* CdTe (space group Pbca): PBEsol volume 36.1 Å³ per atom [lab value: CdTe (F-43m): volume = 34.01 Å³/atom (diffraction)]
* (010) SnSi<sub>6</sub>C surface (space group Cm, #8), 7.3 Å slab: rev-vdW-DF2 CBM depth below vacuum 4.68 eV